Within BEEF-vdW, Cs₂AgCl₇ (I4/mmm, tetragonal) (remark: without LO-TO splitting) is found to have a highest zone-center phonon frequency of 319 cm⁻¹. layered hexagonal MgMoN₂ (+3% biaxial strain in the (10-10) plane) was studied in GGA-PBEsol, where its lowest optical phonon at the zone centre (negative if imaginary) equals 103.7 cm⁻¹, its mean electronic relative permittivity equals 11.68 and its long-wavelength refractive index (mean over directions) equals 3.417. SrRu₂O₆ (P3̄1m, trigonal) was studied in optB88-vdW (remark: without LO-TO splitting), where its highest zone-center phonon frequency equals 639 cm⁻¹. In experiments on it, the highest zone-centre phonon is 632.5 cm⁻¹ (layered hexagonal, Ru honeycomb, powder, 300 K, polarized Raman). Ti₄CoAg (P4/mmm, tetragonal) was studied in r²SCAN (remark: without LO-TO splitting), where its highest zone-center phonon frequency equals 328 cm⁻¹. KAsF6 (R-3) was studied in PET-OMAD-S+D3(BJ) (machine-learned potential), where its lowest optical phonon at the zone centre (negative if imaginary) equals 55.15 cm⁻¹. C15 LaMg₂ was studied in GGA-PBEsol (remark: without LO-TO splitting), where its highest zone-center phonon frequency equals 303 cm⁻¹. Within HSE, In₂Ga₂S₂TeSe (Pm, monoclinic) is found to have a calculated smallest direct gap of 2.037 eV. Within rVV10, Zn₆Te₅S (Cm, monoclinic) is found to have a lowest optical phonon at the zone centre (negative if imaginary) of 27.02 cm⁻¹. Na2AgInSe2 (P-6m2) (on the lattice of Na2AgAuSe2) was studied in HSE, where its calculated band gap equals 0.00 eV. orthorhombic germanium(II) sulfide (Pnma, orthorhombic) (-0.8% uniaxial strain along [001]) was studied in r²SCAN, where its calculated smallest direct gap equals 1.289 eV. Experimentally, unstrained GeS (Pnma) has a smallest direct gap of 1.59 eV (single crystal, 295 K, photoreflectance). CdHgMg5S7 (R3m) was studied in GGA-PBEsol, where its volume equals 23.3 Å³ per atom. Within r²SCAN, Pb₃Sn₂Se₄Te (R3m, rhombohedral) (+2.25% shear strain between [0001] and [1-100]) is found to have a calculated smallest direct gap of 0.367 eV. WCo₃Al₂ (P4/mmm, tetragonal) (+1.5% biaxial strain in the (001) plane, other dimensions held) was studied in GGA-PBEsol, where its density of states within about 0.2 eV of the Fermi level equals 0.502 states/eV per atom, its energy relative to the unstrained cell equals 8.743 meV/atom and its mean in-plane stress, positive in tension equals 7.630 GPa. InGa₂PAs₂ (Cm, monoclinic) was studied in GGA-PBEsol (remark: without LO-TO splitting), where its highest zone-center phonon frequency equals 347 cm⁻¹. Within GW (G₀W₀@r2SCAN), InAl₅N₄As₂ (R3, rhombohedral) (+0.8% biaxial strain in the (0001) plane) is found to have a calculated smallest direct gap of 2.700 eV. Within GGA-PBEsol, YbPd2Si2 (I4/mmm) (on the lattice of YbNi2Si2) (remark: without LO-TO splitting) is found to have a highest zone-center phonon frequency of 568 cm⁻¹. Within GGA-PBEsol, Bi₂O₂S (bismuth oxysulphide) (C2/c, monoclinic) (remark: without LO-TO splitting) is found to have a highest zone-center phonon frequency of 476 cm⁻¹. Li₂TlGaS₄ (I4̄, tetragonal) (on the lattice of Li2TlGaSe4) was studied in GGA-PBEsol, where its lowest optical phonon at the zone centre (negative if imaginary) equals 80.19 cm⁻¹, its mean electronic relative permittivity equals 5.751 and its long-wavelength refractive index (mean over directions) equals 2.398. ZrTi2InC (P4/mmm) was studied in N12, where its density of states within about 0.2 eV of the Fermi level equals 0.766 states/eV per atom. Within r²SCAN, CaNiLiGa (R3m, rhombohedral) is found to have a formation energy of -0.30 eV per atom. Within r²SCAN, Ni₅Sn (Cmmm, orthorhombic) is found to have a volume of 11.9 Å³ per atom. HgInSbSe (R3m) was studied in GGA-PBEsol, where its bulk modulus equals 44 GPa. Within HSE, Ta₄ZnC₂S (P6̄m2, hexagonal) is found to have a density of states within about 0.2 eV of the Fermi level of 0.351 states/eV per atom. Cs₂Cu₂Cl₂IBr (Amm2, orthorhombic) (+1.5% uniaxial strain along [001]) was studied in PET-MAD-S 1.6 (machine-learned potential), where its lowest optical phonon at the zone centre (negative if imaginary) equals 38.03 cm⁻¹.